Calculated properties

We ran revPBE0 on rhombohedral SiP (R3̄m) (at 3 GPa) and found that its theoretical band gap is 1.15 eV. Measurements on SiP (Cmc21) at ambient pressure find a band gap of 1.71 eV.
We ran GGA-PBEsol on cubic CaAgSb (F4̄3m) (remark: doubtful: the gap is so narrow that the bands may be crossed or inverted) and found that its theoretical band gap is 0.06 eV.
When orthorhombic ordered Ga₀.₈Al₀.₂P₀.₈Sb₀.₂ (Imm2) (biaxially strained by -3% in the (001) plane) is calculated with TASK, the theoretical band gap is 0.99 eV.
We ran ωB97X on tetragonal AgZn₂GaSe₄ (I4̄2m) and found that its theoretical band gap is 5.98 eV.
When tetragonal KClF (I4/mmm) is calculated with r2SCAN+rVV10, the theoretical band gap is 3.13 eV.
We ran HSE on FeIr4 (I4/m) (remark: not the ground state) and found that its theoretical band gap is 0.00 eV.
When tetragonal Ta₃Tl (P4/mmm) is calculated with HSE, the theoretical band gap is 0.00 eV.
When CoNiAg (I4mm) is calculated with WC, the theoretical band gap is 0.00 eV.
We ran HSE on tetragonal ordered Ta₀.₅Nb₀.₅Co₃Al₂ (I4/mmm) and found that its theoretical band gap is 0.00 eV.
We ran HISS+SOC on cubic AuSnSb (F4̄3m) and found that its theoretical band gap is 0.00 eV.
When NbW4Mo (P3m1) is calculated with HSE, the theoretical band gap is 0.00 eV.
When monoclinic RhCuTe₄ (P2/m) (at 8 GPa) is calculated with HSE, the theoretical band gap is 0.00 eV.